Calculated properties

Calculations on alpha-quartz SiO2 with LDA yield a theoretical band-gap energy of 5.74 eV. Experiment gives SiO2 (P3221) a band gap of 9.0 eV (quartz, approximate).
Calculations on an In-for-Sn substitution (site 2 of 4) in SnGe (P3m1) (under +1% of biaxial strain in the (0001) plane, 25% In) with GGA-PBEsol yield a lattice constant a of 4.346 Å, a c-axis length of 14.40 Å, an average distance from the impurity site to the 4 nearest atoms of 2.784 Å and a ΔV_atom/V_atom of 1.510 %.
With MACE-MPA-0 (machine-learned potential), we obtain for MgSiO3 (C2/m) a mean atomic volume of 10.4 Å³/atom. As measured, MgSiO3 (Pbca) has a volume of 10.40 Å³/atom (diffraction).
Calculations on Zr substituting for Hf in HfTiO4 (P21212) (1 in 4) with LDA (remark: doubtful: it includes the strain energy of another functional's geometry) yield a substitution energy of 0.39 eV.
Calculations on the (010) Mg5ZnO6 surface (Cmmm) (12.7 Å film) with LDA yield an electron affinity χ of 2.27 eV.
With PBE+D3(BJ), we obtain for a neutral missing As atom in Ca2Mg4AsN3 (Cm) (50-atom cell) (remark: doubtful: the moment doesn't fit the electron count, so bands are partly filled on this k-mesh) a total magnetization of the cell of 0.893 μ_B and a largest atomic spin magnetic moment of 0.034 μ_B.
Calculations on In2TeSe (P3m1) with SevenNet-0+D3(BJ) (machine-learned potential) (remark: without LO-TO splitting) yield a top zone-centre optical mode of 219 cm-1.
With PBE0@PBE, we obtain for the (010) surface of Si2N2O (Cmc21) (8.3 Å film) a theoretical minimum direct energy gap of 5.236 eV.
With MACE-MPA-0 (machine-learned potential), we obtain for the (010) MgZn3O4 surface (Amm2) (7.7 Å film) (remark: doubtful: the cell's symmetry or starting geometry may have kept it from a lower structure) a γ_surf of 2.29 J/m^2.
Calculations on L12 PdPt3 with LDA yield a mean density of states in a window of roughly ±0.2 eV centred on EF of 1.897 states/eV per atom.
With GGA-PBEsol, we obtain for Ni3Pd5Ag2Cu2In4 (Cm) a ΔHf of -0.22 eV per atom.
With GGA-PBEsol, we obtain for a Bi-for-In substitution (site 3 of 3) in In3GaAl2As6 (P3m1) (1 in 9) a lattice constant a of 4.160 Å, a c-axis length of 20.68 Å, an average distance from the impurity site to the 4 nearest atoms of 2.796 Å and a ΔV_atom/V_atom of 1.646 %.